DFT results

- rock-salt ZnO in Fm-3m: PBEsol+D3(BJ) bulk modulus K 200 GPa [observed: bulk modulus 194 GPa (powder, 300 K, high-pressure X-ray diffraction)]
- ordered Mo$_{0.5}$W$_{0.5}$ in P4/nmm, no. 129, 2 + 2 superlattice: EAM (force field) bulk modulus K 291 GPa
- RhPtAg in P2/c, no. 13, 2 + 2 superlattice: r2SCAN bulk modulus K 199 GPa
- Co$_{8}$NiPd in Pmmn, no. 59, 2 + 2 superlattice: MACE-MPA-0 (machine-learned potential) bulk modulus K 193 GPa
- ScAgCuGa in F$\bar{4}$3m, no. 216: HSE12 bulk modulus K 103 GPa
- Hf2RuRh in P4/mmm, 1 + 1 superlattice: PBEsol bulk modulus K 205 GPa
- Ti2GaO in P63/mmc: SevenNet-0 (machine-learned potential) bulk modulus K 131 GPa
- ordered FrZn$_{0.5}$Cd$_{0.5}$As in P$\bar{6}$m2, no. 187, 1 + 1 superlattice: r2SCAN bulk modulus K 29 GPa
- ordered Ba$_{0.5}$Ca$_{0.5}$S$_{0.5}$Te$_{0.5}$ in P2$_{1}$/m, no. 11: PET-OMAD-S (machine-learned potential) bulk modulus K 42 GPa
- MnPtNi6 in P4/mmm, 1 + 1 superlattice: LDA bulk modulus K 233 GPa
- FeCoNi$_{2}$ in P4/mmm, no. 123: PET-OMat-S (machine-learned potential) bulk modulus K 188 GPa
- TlSnBi in P3m1, no. 156: PBEsol bulk modulus K 46 GPa
- ordered MoSi$_{0.5}$Ge$_{1.5}$ in Amm2, no. 38: PET-MAD-S 1.6 (machine-learned potential) bulk modulus K 166 GPa
- ordered In$_{0.5}$Ga$_{0.5}$As in P3m1, no. 156, 2 + 2 superlattice: r2SCAN bulk modulus K 64 GPa
- TiV$_{2}$MoN$_{2}$ in Imm2, no. 44: PET-OMAD-S (machine-learned potential) bulk modulus K 170 GPa
- HoOH in F$\bar{4}$3m, no. 216: SOGGA11 (remark: doubtful: the cell isn't fully relaxed) bulk modulus K 71 GPa
- AgPtCu$_{2}$ in P2/m, no. 10, 1 + 1 superlattice: PET-OMat-S (machine-learned potential) bulk modulus K 149 GPa
- ordered Cr$_{2}$Al$_{0.5}$Ga$_{0.5}$ in P4/nmm, no. 129, 2 + 2 superlattice: r2SCAN bulk modulus K 205 GPa
- B1 ZrC: PET-OMAD-S (machine-learned potential) bulk modulus K 230 GPa [observed: bulk modulus 223 GPa (cubic, 293 K, polycrystal average from single-crystal data)]
- InB$_{2}$ in P6/mmm, no. 191: r2SCAN bulk modulus K 115 GPa
- VFeNi$_{2}$ in P4/mmm, no. 123: PET-OMat-S (machine-learned potential) bulk modulus K 167 GPa
- WFePt$_{2}$ in P4/mmm, no. 123: LDA bulk modulus K 286 GPa
- ordered Sr$_{0.5}$Ca$_{0.5}$AgP in P$\bar{3}$m1, no. 164: PET-OMAD-S (machine-learned potential) bulk modulus K 62 GPa
- LaCoNi in Imma, no. 74: PET-OMat-S (machine-learned potential) bulk modulus K 88 GPa